{"compound": "gadolinium copper oxide (Gd₂CuO₄)", "space_group": "I4/mmm", "method": "r2SCAN meta-GGA", "volume per atom [Å³/atom]": 13, "measured": "volume = 12.75 Å³/atom (diffraction)"}
{"compound": "intermetallic Fe₂Co", "space_group": "P3̄m1", "method": "r2SCAN meta-GGA", "volumetric mass density [g cm⁻³]": 8.27, "E_hull (compound itself excluded from the hull) [meV per atom]": 6, "E_coh per atom [eV/atom]": 4.84, "density of states at the Fermi level [per eV per atom]": 0.39}